Simulation summary

We ran PET-OMat-S (machine-learned potential) on CrAuSr2O4 [P4/mmm, tetragonal] (remark: not the ground state) and found that its Hill-averaged shear modulus G_H is 46.16 GPa, its E_VRH is 119.7 GPa, its c11 is 246.1 GPa, its c12 is 109.7 GPa, its c13 is 30.06 GPa and its c33 is 129.5 GPa.
When KCaCO3F [P-6m2] (+2% biaxial strain in the (0001) plane, other dimensions held) is calculated with r2SCAN meta-GGA (remark: doubtful), the hole eff. mass (directional harmonic avg.) is 1.670 m0.
We ran DFT-LDA on SnCu2Ag [P-6m2, hexagonal] and found that its density of electronic states g(E) within roughly 0.2 eV on either side of the Fermi level is 0.351 states/eV per atom and its average Fermi velocity is 8.731 10⁵ m/s.
When a freestanding sheet of Zn2PBr (uniaxial strain of -0.75% parallel to the shortest primitive vector) is calculated with DFT (PBEsol), the calculated VBM–CBM gap is 0.20 eV.
We ran DFT-LDA on CoCuYP2 [I-4m2, tetragonal] (-1.5% axial strain in the [001] direction) and found that its mean atomic volume is 13.5 A^3/atom.
When Al2CuRu [Cmme, orthorhombic] (+1.2% axial strain in the [100] direction) is calculated with DFT (PBEsol), the density of electronic states g(E) within roughly 0.2 eV on either side of the Fermi level is 0.498 states/eV per atom, the strain energy E_s is 1.874 meV/atom and the σ (uniaxial, tension positive) is 3.612 GPa.
We ran DFT (PBEsol) on Zr2Ba3S7 [I4/mmm, tetragonal] and found that its mean atomic volume is 26.1 A^3/atom. Experimentally, it has a volume of 26.55 Å³/atom (295 K, diffraction).
When Al3As2Sb [P3m1, trigonal] is calculated with r2SCAN meta-GGA, the effective mass of electrons is 0.33 m0.
We ran DFT (PBE) on CdHgZn2Se4 [P3m1] (-1% biaxial strain in the (11-20) plane) and found that its strain energy E_s is 1.484 meV/atom and its direction-averaged in-plane stress σ_ip (positive for tension) is -0.801 GPa.
We ran MACE-MPA-0 (machine-learned potential) on BeGeSb2 [R3m, rhombohedral] and found that its E_f is 0.10 eV per atom.
When SnC2O6 [C2, monoclinic] is calculated with SevenNet-l3i5 (machine-learned potential), the mean atomic volume is 10.4 A^3/atom.
When γ′-Fe4C [Pm-3m] (+1.6% uniaxial strain along [110]) is calculated with DFT (PBE), the mean atomic volume is 10.7 A^3/atom.